Computed values

In experiments on NaCl (Fm-3m) at ambient pressure, the C12 is 12.4 GPa (single crystal, 298 K, adiabatic). In experiments on NaCl (NaCl structure, Fm-3m) at ambient pressure, the C44 is 12.7 GPa (298 K, adiabatic). In experiments on NaCl (cubic, Fm-3m) at ambient pressure, the C11 is 49.47 GPa (single crystal, 298 K). In experiments on NaCl (halite, Fm-3m) at ambient pressure, the shear modulus is 15.3 GPa and the Poisson's ratio is 0.252. In experiments on NaCl (rock salt, Fm-3m) at ambient pressure, the Young's modulus is 40 GPa. With PET-OMAD-S (machine-learned potential), we obtain for NaCl (at 2 GPa) a shear modulus (Hill average) of 18.27 GPa, a Young's modulus (Hill average) of 46.76 GPa, an elastic constant C11 of 76.48 GPa, an elastic constant C12 of 14.84 GPa, an elastic constant C44 of 12.69 GPa and a Poisson's ratio (Hill average) of 0.280. In the lab, CdSe (P63mc) shows a shear modulus of 15 GPa (polycrystal, 298 K), a Young's modulus of 50 GPa, a C11 of 74.6 GPa, a C12 of 45.2 GPa (hexagonal, point group 6mm, single crystal) and a C13 of 39.3 GPa (at room temperature, on a single crystal). Calculations on wurtzite CdSe (P63mc) with DFT-PBEsol yield a shear modulus (Hill average) of 14.81 GPa, a Young's modulus (Hill average) of 40.58 GPa, an elastic constant C11 of 72.93 GPa, an elastic constant C12 of 44.50 GPa and an elastic constant C13 of 37.99 GPa. When CdS (P63mc) is measured, the shear modulus is 15 GPa (hexagonal, 293 K, polycrystal average from single-crystal data), the Young's modulus is 45 GPa, the C11 is 90.7 GPa, the C12 is 54 GPa and the C13 is 51 GPa. Calculations on greenockite (CdS) with DFT-PBE yield a shear modulus (Hill average) of 17.18 GPa, a Young's modulus (Hill average) of 46.57 GPa, an elastic constant C11 of 78.09 GPa, an elastic constant C12 of 44.78 GPa and an elastic constant C13 of 37.58 GPa. Experiment gives RbBr (Fm-3m) a shear modulus of 6.5 GPa (polycrystal, 298 K), a Young's modulus of 17 GPa (polycrystal, 298 K), a C11 of 31.7 GPa (single crystal, 298 K, adiabatic), a C12 of 4.71 GPa (single crystal, 220 K) and a C44 of 3.88 GPa (single crystal, 300 K). Calculations on rock-salt RbBr (Fm-3m) with DFT-PBEsol yield a shear modulus (Hill average) of 6.95 GPa, a Young's modulus (Hill average) of 17.86 GPa, an elastic constant C11 of 33.42 GPa, an elastic constant C12 of 4.15 GPa, an elastic constant C44 of 4.00 GPa and a highest zone-centre vibration of the computed cell of 89.57 cm⁻¹. Calculations on HfSiC₂ (P3m1) with SevenNet-l3i5+D3(BJ) (machine-learned potential) yield a shear modulus (Hill average) of 41.31 GPa, a Young's modulus (Hill average) of 114.5 GPa, an elastic constant C11 of 240.6 GPa, an elastic constant C12 of 110.1 GPa, an elastic constant C13 of 146.3 GPa and an elastic constant C33 of 218.3 GPa. Calculations on SrPd2Si2 (I4/mmm) with PET-OMAD-S (machine-learned potential) yield a shear modulus (Hill average) of 44.62 GPa, a Young's modulus (Hill average) of 115.8 GPa, an elastic constant C11 of 153.2 GPa, an elastic constant C12 of 54.32 GPa, an elastic constant C13 of 75.42 GPa and an elastic constant C33 of 141.9 GPa. Calculations on ScInN₂ (P4/mmm) with DFT-PBEsol yield a shear modulus (Hill average) of 120.8 GPa, a Young's modulus (Hill average) of 300.3 GPa, an elastic constant C11 of 382.1 GPa, an elastic constant C12 of 83.31 GPa and an elastic constant C13 of 127.2 GPa. With PET-OMAD-S (machine-learned potential), we obtain for BaPd (Cmcm) a shear modulus (Hill average) of 13.90 GPa, a Young's modulus (Hill average) of 36.60 GPa, a Poisson's ratio (Hill average) of 0.317, a longitudinal speed of sound in a polycrystal of 2.731 km/s, a transverse speed of sound in a polycrystal of 1.415 km/s and an elastic Debye temperature of 153.2 K. Calculations on TaAs (I4₁md) with PET-OMAD-S (machine-learned potential) yield a shear modulus (Hill average) of 91.54 GPa, a Young's modulus (Hill average) of 234.6 GPa, an elastic constant C11 of 288.5 GPa, an elastic constant C12 of 156.4 GPa, an elastic constant C13 of 126.9 GPa and an elastic constant C33 of 231.9 GPa. Calculations on TiPtSi (Pnma) with DFT-PBEsol yield a shear modulus (Hill average) of 104.9 GPa, a Young's modulus (Hill average) of 269.1 GPa, a Poisson's ratio (Hill average) of 0.282, a longitudinal speed of sound in a polycrystal of 5.790 km/s, a transverse speed of sound in a polycrystal of 3.189 km/s and an elastic Debye temperature of 433.5 K. Experiment gives Mg2Ge (Fm-3m) a shear modulus of 46.9 GPa (single crystal, isotropic average of measured single-crystal elastic constants), a C11 of 117.9 GPa, a C12 of 23 GPa and a C44 of 46.5 GPa. Calculations on antifluorite Mg₂Ge with DFT-PBE yield a shear modulus (Hill average) of 41.60 GPa, a Young's modulus (Hill average) of 97.78 GPa, an elastic constant C11 of 107.1 GPa, an elastic constant C12 of 21.70 GPa and an elastic constant C44 of 40.89 GPa. Calculations on TaVC (P3m1) with PET-OMat-S (machine-learned potential) yield a shear modulus (Hill average) of 94.79 GPa, a Young's modulus (Hill average) of 248.8 GPa, an elastic constant C11 of 402.3 GPa, an elastic constant C12 of 122.8 GPa, an elastic constant C13 of 134.9 GPa and an elastic constant C33 of 397.5 GPa. Calculations on rock-salt CaTe (Fm-3m) with DFT (LDA) yield a shear modulus (Hill average) of 27.58 GPa, a Young's modulus (Hill average) of 68.57 GPa, an elastic constant C11 of 104.8 GPa, an elastic constant C12 of 14.33 GPa, an elastic constant C44 of 19.58 GPa and a highest zone-centre vibration of the computed cell of 182.0 cm⁻¹. Calculations on GaAlP₂ (P-4m2) with PET-OMat-S (machine-learned potential) yield a shear modulus (Hill average) of 48.44 GPa, a Young's modulus (Hill average) of 120.4 GPa, an elastic constant C11 of 151.6 GPa, an elastic constant C12 of 27.33 GPa, an elastic constant C13 of 55.36 GPa and an elastic constant C33 of 123.0 GPa. With MACE-MPA-0 (machine-learned potential), we obtain for InGaP2 (P4/mmm) a shear modulus (Hill average) of 42.14 GPa, a Young's modulus (Hill average) of 108.5 GPa, an elastic constant C11 of 138.1 GPa, an elastic constant C12 of 74.00 GPa, an elastic constant C13 of 42.87 GPa and an elastic constant C33 of 169.5 GPa. In experiments on La (Fm-3m), the C11 is 34.5 GPa (fcc, single crystal, 298 K, metastable fcc phase), the C12 is 20.4 GPa (fcc, single crystal, 298 K, metastable fcc phase), the C44 is 18 GPa (fcc) and the Poisson's ratio is 0.28 (fcc, polycrystal, derived from measured elastic moduli). In experiments on La (dhcp, P63/mmc), the shear modulus is 14.9 GPa. In experiments on La (hexagonal, P63/mmc), the Young's modulus is 37 GPa. With PET-OMAD-S (machine-learned potential), we obtain for fcc La (Fm-3m) a shear modulus (Hill average) of 1.61 GPa, a Young's modulus (Hill average) of 4.74 GPa, an elastic constant C11 of 30.51 GPa, an elastic constant C12 of 26.46 GPa, an elastic constant C44 of 1.39 GPa and a Poisson's ratio (Hill average) of 0.472. In experiments on ZnAl2O4 (Fd-3m), the shear modulus is 95.1 GPa (gahnite, Voigt-Reuss-Hill average, Brillouin scattering), the Young's modulus is 242 GPa (spinel, ceramic, fully dense), the C11 is 295 GPa (spinel, single crystal, 298 K, Brillouin scattering), the C12 is 163 GPa (spinel, single crystal, 298 K, Brillouin scattering) and the C44 is 139 GPa (spinel, single crystal, 298 K, Brillouin scattering). Calculations on ZnAl₂O₄ spinel (Fd-3m) with DFT-PBEsol yield a shear modulus (Hill average) of 103.1 GPa, a Young's modulus (Hill average) of 264.5 GPa, an elastic constant C11 of 291.5 GPa, an elastic constant C12 of 159.2 GPa and an elastic constant C44 of 138.8 GPa. With PET-OMat-S (machine-learned potential), we obtain for NiSe (P63/mmc) (on the lattice of NiS) a shear modulus (Hill average) of 23.59 GPa, a Young's modulus (Hill average) of 68.41 GPa, an elastic constant C11 of 252.1 GPa, an elastic constant C12 of 227.1 GPa, an elastic constant C13 of 215.3 GPa and an elastic constant C33 of 235.0 GPa. Calculations on LiAuGe (P63/mmc) with MACE-MPA-0 (machine-learned potential) yield a shear modulus (Hill average) of 23.31 GPa, a Young's modulus (Hill average) of 63.22 GPa, a Poisson's ratio (Hill average) of 0.356, a longitudinal speed of sound in a polycrystal of 3.404 km/s, a transverse speed of sound in a polycrystal of 1.609 km/s and an elastic Debye temperature of 209.6 K. Calculations on Li₂CuSb (F-43m) with DFT-PBEsol yield a shear modulus (Hill average) of 39.19 GPa, a Young's modulus (Hill average) of 96.29 GPa, an elastic constant C11 of 82.82 GPa, an elastic constant C12 of 47.24 GPa and an elastic constant C44 of 66.00 GPa. With PET-OMAD-S (machine-learned potential), we obtain for NaTlO₂ (R-3m) a shear modulus (Hill average) of 38.99 GPa, a Young's modulus (Hill average) of 100.2 GPa, an elastic constant C11 of 160.0 GPa, an elastic constant C12 of 69.54 GPa, an elastic constant C13 of 38.42 GPa and an elastic constant C33 of 109.3 GPa. In the lab, HgS (F-43m) shows a C11 of 81.3 GPa (cubic), a C12 of 62.2 GPa (β, 300 K) and a C44 of 26.4 GPa (cubic). With DFT (LDA), we obtain for beta-HgS (F-43m) a shear modulus (Hill average) of 15.81 GPa, a Young's modulus (Hill average) of 43.99 GPa, an elastic constant C11 of 78.04 GPa, an elastic constant C12 of 61.70 GPa, an elastic constant C44 of 24.56 GPa and a Poisson's ratio (Hill average) of 0.391. Calculations on Pb₂MoWO₈ (I-4) with PET-OMAD-S (machine-learned potential) yield a shear modulus (Hill average) of 24.08 GPa, a Young's modulus (Hill average) of 64.81 GPa, a highest zone-centre vibration of the computed cell of 885.7 cm⁻¹, an energy of mixing from PbWO4 and PbMoO4 in the I41/a structure of -0.006 meV/atom, a Poisson's ratio (Hill average) of 0.346 and a longitudinal speed of sound in a polycrystal of 3.644 km/s. In the lab, Hf (P63/mmc) shows a shear modulus of 55.8 GPa (polycrystal, 293 K), a Young's modulus of 138 GPa (hcp, 294 K), a C11 of 189.1 GPa (hcp, single crystal, 73 K, contains 4.1 mass% Zr), a C12 of 77.2 GPa (single crystal, 300 K), a C13 of 66.1 GPa (single crystal, 298 K) and a C33 of 196.9 GPa (hcp, single crystal, 298 K, contains 4.1 mass% Zr). With PET-OMAD-S (machine-learned potential), we obtain for hcp Hf (P6₃/mmc) a shear modulus (Hill average) of 45.24 GPa, a Young's modulus (Hill average) of 117.1 GPa, an elastic constant C11 of 154.2 GPa, an elastic constant C12 of 62.71 GPa, an elastic constant C13 of 61.53 GPa and an elastic constant C33 of 175.7 GPa.